When monoclinic ZnSeF (100) [C2, #5] (13.6 Å film) is calculated with r2SCAN+D3(BJ)-ATM, the ionization energy is 5.9 eV.
We ran DFT (r2SCAN) on the (110) surface of Cs2SrZn2Se4 [C2/m] (12.2 Å film) and found that its ionization energy is 5.1 eV.
When the (010) surface of BaCu2Te2 [Pnma] (6.6 Å film) is calculated with DFT-LDA, the ionization energy is 3.9 eV.
We ran r2SCAN+D3(BJ) on the (100) surface of Cs2TlVSe4 [I-42m] (12.7 Å film) and found that its ionization energy is 5.4 eV.
When a sheet of CaO4Cl2 [Ccce] (1 layer) is calculated with HISS, the ionization energy is 6.4 eV.
We ran hybrid DFT (HSE06) on tetragonal In4GaNAs4 (100) [I-4, #82] (13.6 Å film) and found that its ionization energy is 5.3 eV.
We ran DFT (r2SCAN) on orthorhombic Zn2GaNO2 (100) [Cmc2_1, #36] (4.8 Å film) and found that its ionization energy is 5.6 eV.
We ran mBEEF on the (010) surface of FrZnI3 [Cmc21] (7.4 Å film) and found that its ionization energy is 6.4 eV.
When the (110) surface of Si [Ia-3] (7.0 Å film, hydrogen-capped) is calculated with DFT (r2SCAN), the ionization energy is 4.8 eV.
We ran DFT (PBEsol) on orthorhombic ZrSe2 (100) [Pca2_1, #29] (6.7 Å film) and found that its ionization energy is 4.2 eV. As measured, ZrSe2 (P-3m1) has an ionisation energy of 6.12 eV (single crystal, (001) face, photoemission).
We ran TASK on monoclinic KAl2NbO6 (001) [C2/c, #15] (11.3 Å film) and found that its ionization energy is 5.8 eV.
We ran optPBE-vdW on the (010) surface of MgSnPAs [Cc] (12.7 Å film) and found that its ionization energy is 5.5 eV.
We ran DFT-LDA on orthorhombic ScGa2N3 (110) [Cmc2_1, #36] (9.7 Å film) and found that its ionization energy is 5.1 eV.
When the (11-20) surface of CdZn2STe2 [P3m1] (6.4 Å film) is calculated with DFT (PBEsol), the ionization energy is 5.4 eV.
We ran hybrid DFT (HSE06) on cubic K2LaO6At (110) [Fm-3m, #225] (9.2 Å film) and found that its ionization energy is 6.6 eV.
When the (100) surface of Cu2AlBS4 [I-4] (5.1 Å film) is calculated with DFT (PBEsol) (remark: doubtful: the cells may differ in a second way, such as a distortion that only some of them made, so their differences needn't come from the stated change), the ionization energy is 5.3 eV.
When monoclinic PbSnSSe (010) [P2_1/m, #11] (8.4 Å film) is calculated with TM, the ionization energy is 4.7 eV.
When trigonal GaBNP (11-20) [P3m1, #156] (9.5 Å film) is calculated with DFT (r2SCAN), the ionization energy is 5.2 eV.
We ran DFT (PBEsol) on tetragonal Na2MgSnSe4 (100) [I-4, #82] (13.8 Å film) and found that its ionization energy is 5.8 eV.
When hexagonal CsRbLa2O4 (11-20) [P-6m2, #187] (7.4 Å film) is calculated with r2SCAN+D4, the ionization energy is 2.9 eV.
When a neutral Va_O center (next to 1 Co and 2 Mn) in a sheet of Mn2CoO6 (27-atom cell) is calculated with r2SCAN+rVV10 (remark: not the ground state; doubtful), the ionization energy is 7.4 eV.
When monoclinic InGa2AlO6 (001) [C2/c, #15] (10.4 Å film) is calculated with r2SCAN+rVV10, the ionization energy is 6.9 eV.
We ran HISS+SOC on monoclinic MgCd2STe2 (010) [Cm, #8] (8.8 Å film) and found that its ionization energy is 6.4 eV.
We ran v2-sregTM on hexagonal Ba2AgAuAs2 (11-20) [P-6m2, #187] (9.1 Å film) and found that its ionization energy is 3.4 eV.